Computed values

## BiLaO3 (R3c, rhombohedral), at 5 GPa
GGA-PBEsol results
G_Hill: 24.53 GPa
Young's modulus E in the Hill approximation: 68.00 GPa
C11: 190.2 GPa
C12: 149.1 GPa
C13: 64.73 GPa

## KMgF3 (Pm-3m, cubic), on the lattice of KMnF3
GGA-PBE results
G_Hill: 28.67 GPa
Young's modulus E in the Hill approximation: 67.69 GPa
C11: 63.43 GPa
C12: 21.30 GPa
C44: 35.24 GPa
Poisson's ratio from the Hill-averaged bulk and shear moduli: 0.181
observed: unstrained KMgF3 (cubic perovskite, Pm-3m): shear modulus 48.75 GPa (293 K, Hill average of single-crystal elastic constants, ultrasonic pulse); unstrained KMgF3 (perovskite, Pm-3m): Poisson's ratio 0.234 (single crystal, 298 K, Hill average of single-crystal constants, ultrasonic pulse)

## rock-salt PbSe (Fm-3m)
GFN1-xTB (tight binding) results
G_Hill: 48.16 GPa
Young's modulus E in the Hill approximation: 123.9 GPa
C11: 288.3 GPa
C12: 1.05 GPa
C44: 18.19 GPa
Poisson's ratio from the Hill-averaged bulk and shear moduli: 0.287
observed: shear modulus 26.2 GPa (isotropic average of measured elastic constants), Young's modulus 64.8 GPa, C11 117.8 GPa (cubic, single crystal, 298 K), C12 19.8 GPa (rock salt, 195.8 K), C44 16.42 GPa (rock salt, 195.8 K), Poisson's ratio 0.29 (rock salt, ultrasonic sound velocity)

## Sr2ZrSnO6 (Pmm2, orthorhombic)
rigid-ion Morse (force field) results
remark: doubtful
G_Hill: 97.42 GPa
Young's modulus E in the Hill approximation: 245.0 GPa
C11: 349.2 GPa
C12: 78.58 GPa
C13: 80.13 GPa
C33: 338.6 GPa